zinc telluride was studied in MACE-MPA-0 (machine-learned potential), where its volume equals 29.9 Å³ per atom. As measured, ZnTe (F-43m) has a volume of 28.22 Å³/atom (diffraction). a wurtzite gallium phosphide(11-20) slab (P6_3mc, hexagonal) (d_slab = 3.9 Å) was studied in HSE06@PBE, where its theoretical smallest direct gap equals 2.801 eV. Measurements on GaP (P63mc) find a band gap of 2.19 eV (nanostructure, film, 10 K, photoluminescence excitation). A substitutional titanium impurity at the zirconium site (TiZr) in zirconium trialuminide (C2/m, monoclinic) (substitution level 1/8) was studied in GGA-PBEsol, where its density of states within about 0.4 eV of the Fermi level equals 0.284 states/eV per atom. Within GGA-PBEsol, a neutral oxygen monovacancy (VO) (site 1 of 7) in La2Ti2SiO9 (C2/m, monoclinic) (28-atom host supercell, chemical potentials taken from the elemental phases) (remark: doubtful) is found to have a formation energy of 5.55 eV. Within HSE06@PBE, Na2Li2TeSe (R3m, rhombohedral) is found to have a theoretical smallest direct gap of 2.906 eV. Within MACE-MPA-0 (machine-learned potential), RhPtNiAl3 (Amm2, orthorhombic) is found to have a lowest optical phonon at the zone centre (negative if imaginary) of 79.02 cm⁻¹. Within GGA-PBE, neutral interstitial hydrogen (H_i) in In2GaAlS6 (R3, rhombohedral) (cell size N_atoms = 30) is found to have a theoretical widest gap near the Fermi level of 0.987 eV and a theoretical gap between filled and empty levels of 0.000 eV. a NiCuAl2(110) slab (P4/mmm, tetragonal) (d_slab = 10.2 Å) was studied in DFT-LDA, where its work function equals 4.83 eV. Within GGA-PBE, the (001) surface of RuCoAl2 (P21) (9.3 Å film) is found to have a theoretical band gap of 0.00 eV. Within GGA-PBEsol, PtPdNi2Si2Ge2 (Pm) is found to have a density of 9.229 g/cm³, a mean distance to the nearest neighbour of 2.351 Å, a lattice constant a of 5.393 Å, a lattice constant b of 3.497 Å, a lattice constant c of 5.917 Å and a β of the conventional cell of 90.15 °. Within PET-OMat-S (machine-learned potential), a neutral H interstitial in rock-salt HfC (Fm-3m) (32-atom cell, Hf-rich) is found to have a formation energy of 0.69 eV. silver was studied in DFT-LDA, where its Poisson's ratio (Hill average) equals 0.371, its longitudinal speed of sound in a polycrystal equals 4.125 km/s, its transverse speed of sound in a polycrystal equals 1.867 km/s and its elastic Debye temperature equals 248.2 K. When Ag (Fm-3m) is measured, the Poisson's ratio is 0.367 (isotropic), the longitudinal speed of sound is 3.65 km/s (polycrystal, 295 K), the transverse speed of sound is 1590 m/s (from measured elastic properties) and the Debye temperature is 225 K (fcc). Within GGA-PBE, the (001) surface of Li2CrO3 (C2/c) (7.0 Å film) is found to have a largest spin moment on one atom of 2.001 μB. an oP10-iron tetraboride(010) slab (d_slab = 5.3 Å) was studied in DFT-LDA, where its density of states within about 0.2 eV of the Fermi level equals 0.497 states/eV per atom, its spin polarisation near the Fermi level equals -11.91 % and its largest spin moment on one atom equals 0.188 μB. Within SevenNet-l3i5 (machine-learned potential), the (100) surface of Na5SrCaP3 (I-4m2) (5.0 Å film) is found to have a surface energy of 0.30 J/m². Within rSCAN, B2CTe (R3m, rhombohedral) is found to have a density of states within about 0.4 eV of the Fermi level of 0.197 states/eV per atom. Within HSE06@PBE, a niobium pentoxide(010) slab (Pmmn, orthorhombic) (d_slab = 19.3 Å) is found to have an ionization energy of 6.96 eV. Experimentally, Nb2O5 (phase not stated) has an ionisation energy of 7.79 eV. MgZnSe2 (R-3m, rhombohedral) was studied in GGA-PBEsol (remark: doubtful), where its hole mass (harmonic mean over directions) equals 0.526 m_e. Within r²SCAN, a substitutional carbon impurity at the nitrogen site (CN) (next to 3 Al and 3 Y) in Y2ScAlN4 (R-3m, rhombohedral) (substitution level 1/16) is found to have a theoretical widest gap near the Fermi level of 0.279 eV and a theoretical gap between filled and empty levels of 0.279 eV. Within HSE06@PBE, the (11-20) surface of wurtzite CdTe (P63mc) (9.2 Å film) is found to have a theoretical band gap of 2.35 eV. Measurements on CdTe (P63mc) find a band gap of 1.47 eV (film, UV-Vis absorption). a CoNi2Si6(100) slab (Immm, orthorhombic) (d_slab = 7.6 Å) was studied in PW91, where its density of states within about 0.2 eV of the Fermi level equals 0.263 states/eV per atom. a Sc5InN6(100) slab (C2/m, monoclinic) (d_slab = 14.3 Å) was studied in DFT-LDA, where its theoretical smallest direct gap equals 0.196 eV. Within GGA-PBE, a neutral arsenic monovacancy (VAs) (next to 2 B and 2 Ga) in Ga2BAs3 (Cm, monoclinic) (cell size N_atoms = 30) is found to have a mean outward shift of the defect site's first shell of neighbours of 0.051 Å and a largest shift of a host atom of 0.607 Å. Within PBE+D3(BJ), a sheet of BiSbSeTe2 (R3m) (2 layers) (remark: doubtful) is found to have an ionization energy of 4.96 eV.